PbCuF6 in P-1, No. 2
functional: r²SCAN+U
elastic shear modulus: 19 GPa
Young's modulus of elasticity: 47 GPa

Ag2HgSiSeS3 in Cm, No. 8
functional: DFT (r2SCAN)
elastic shear modulus: 16 GPa
Young's modulus of elasticity: 42.9 GPa

C40 CrSi2 in P6_222, No. 180
functional: DFT (r2SCAN)
elastic shear modulus: 176 GPa
Young's modulus of elasticity: 416 GPa
experiment: shear modulus = 153.3 GPa (single crystal), Young's modulus = 354.6 GPa

ScIr2O6 in P-31m, No. 162
functional: DFT (r2SCAN)
elastic shear modulus: 51 GPa
Young's modulus of elasticity: 141 GPa

HfTi3 in P6/mmm
functional: DFT (r2SCAN)
elastic shear modulus: 63 GPa
Young's modulus of elasticity: 158 GPa

Al2GeO5 in Cmcm, No. 63
functional: DFT (r2SCAN)
elastic shear modulus: 108 GPa
Young's modulus of elasticity: 279 GPa

HfPdH in Cmcm, No. 63
functional: DFT (r2SCAN)
elastic shear modulus: 30 GPa
Young's modulus of elasticity: 86 GPa

CsNbN2 in Fd-3m, No. 227
functional: DFT (r2SCAN)
elastic shear modulus: 34 GPa
Young's modulus of elasticity: 91 GPa

Co2As2O5 in P-1
functional: r²SCAN+U
elastic shear modulus: 28 GPa
Young's modulus of elasticity: 69 GPa

CaTaN2 in R-3m
functional: DFT-PBEsol
elastic shear modulus: 158 GPa
Young's modulus of elasticity: 380 GPa

ScTiP in P4/nmm, No. 129
functional: DFT (r2SCAN)
elastic shear modulus: 79.6 GPa
Young's modulus of elasticity: 197 GPa

La3GdO in P4/mmm, No. 123
functional: DFT (r2SCAN)
elastic shear modulus: 25 GPa
Young's modulus of elasticity: 64 GPa

filled Re3B-type V3PN
functional: DFT (r2SCAN)
elastic shear modulus: 120 GPa
Young's modulus of elasticity: 311 GPa

CaMg9Al3 in C2/m, No. 12
functional: DFT (r2SCAN)
elastic shear modulus: 27 GPa
Young's modulus of elasticity: 68 GPa

Li4AgF5 in R-3m, No. 166
functional: DFT (r2SCAN)
elastic shear modulus: 23 GPa
Young's modulus of elasticity: 62 GPa

Ti3GeN2 in P6_3/mmc, No. 194
functional: DFT (r2SCAN)
elastic shear modulus: 125 GPa
Young's modulus of elasticity: 313 GPa